Simulation summary

Crystal  Space group  System  experiment  Method  Calculated band gap [eV]
Cu5InTe4  P-42m  -  -  r²SCAN+rVV10  0.0
CuCo<sub>4</sub>C<sub>4</sub>  No. 164  -  -  r²SCAN  0.0
MgB2C3  C2/c  -  -  r²SCAN  1.2
ZrSiSe<sub>4</sub>  No. 194  -  -  r²SCAN+rVV10  0.8
lammerite (Cu3(AsO4)2)  P21/c  -  -  PBE0  4.6
CsCl-type SrTe  No. 221  -  SrTe (Fm-3m): smallest direct gap 3.6 eV (optical spectroscopy)  HSE  1.1
MoBaO<sub>3</sub>F<sub>2</sub>  No. 2  -  -  HSE  5.5
MgLa<sub>2</sub>GeO<sub>6</sub>  No. 14  -  -  HSE  5.7
MoSnO<sub>5</sub>  No. 2  -  -  r²SCAN+rVV10  2.6
GaRhSb2O8  Imm2  -  -  r²SCANh  1.5
PtZr<sub>2</sub>Sb<sub>3</sub>  No. 115  -  -  r²SCAN+rVV10  0.0
Al<sub>4</sub>SiO<sub>8</sub>  No. 14  -  Al4SiO8 (mullite, Pbam): band gap 7.7 eV (single crystal, 2:1-mullite)  HSE  7.5
BiRaO<sub>3</sub>  No. 148  -  -  r²SCAN  0.1
FeCoCsO<sub>4</sub>  No. 33  -  -  HSE  2.6
NiBi<sub>6</sub>Sr<sub>5</sub>O<sub>12</sub>Cl<sub>6</sub>  No. 38  -  -  HSE  3.4
Ta<sub>3</sub>YN<sub>6</sub>  No. 14  -  -  r²SCAN  1.5
B<sub>3</sub>C<sub>2</sub>N<sub>3</sub>  No. 167  -  -  r²SCAN+rVV10  2.1
Fe<sub>4</sub>AgF<sub>14</sub>  No. 14  -  -  HSE  2.6
Co<sub>3</sub>VY  No. 166  -  -  r²SCAN  0.0
Mg4BAsSe4  P4/mmm  -  -  r²SCAN+rVV10  0.0
Nb<sub>5</sub>FeO<sub>14</sub>  No. 2  -  -  HSE  3.2
Ge2TeS6  P2  -  -  r²SCAN+rVV10  1.7
LaBaO<sub>2</sub>  No. 194  -  -  r²SCAN  0.0
CuS  R-3m  -  -  r²SCAN+rVV10  0.0
ScNbF7  P21  -  -  HSE06+D3  3.0
YCuZnAs2 (yttrium copper zinc arsenide)  P3m1, no. 156  -  -  HSE  0.5
TiHfLa<sub>3</sub>LiO<sub>9</sub>  No. 7  -  -  HSE  5.1
Sn<sub>4</sub>BiNa<sub>11</sub>O<sub>16</sub>  No. 3  start: HSE06  -  GW (G₀W₀@HSE06)  3.1
grumiplucite (HgBi<sub>2</sub>S<sub>4</sub>)  -  -  band gap 1.41 eV (powder, diffuse reflectance)  r²SCAN+rVV10  1.3
AlCo<sub>3</sub>O<sub>6</sub>  No. 146  -  -  r²SCAN  1.6
Ru<sub>2</sub>SrO<sub>4</sub>  No. 139  -  -  r²SCAN  0.5
Ta3Pt4C  P21/m  -  -  r²SCAN  0.0